Calculated properties

Within r2SCAN+rVV10, monoclinic LiBi3S5 in C2/m is found to have a density of 6.14 g/cm³, an energy above competing phases of -2 meV/atom and a cohesive energy of 3.36 eV/atom.
In experiments on BaHfN2 (P4/nmm), the band gap is 2.17 eV (polycrystal, optical absorption edge). BaHfN2 in P4/nmm was studied in DD-RSH-CAM with spin-orbit coupling, where its calculated band gap equals 2.5 eV.
Within Eliashberg theory (on r2SCAN's linear response, with PBEsol's spin-orbit correction), tetragonal ScHfSn in P4/nmm is found to have a Sommerfeld coefficient γ in r2SCAN, with any correction for spin-orbit coupling of 4.24 mJ/(mol K²), a superconducting temperature by anisotropic Eliashberg theory in r2SCAN, with any correction for spin-orbit coupling of 0.0 K, an electron-phonon coupling λ of 0.25, a superconducting temperature by isotropic Eliashberg theory in r2SCAN, with any correction for spin-orbit coupling of 0.0 K, a product of λ and the phonons' mean square energy in r2SCAN, with any correction for spin-orbit coupling of 60 meV² and a logarithmic mean energy of the phonons that couple of 12.8 meV.
monoclinic SnIrTe in P21/c was studied in r2SCAN+rVV10, where its magnetic moment equals 0.0 μB per atom.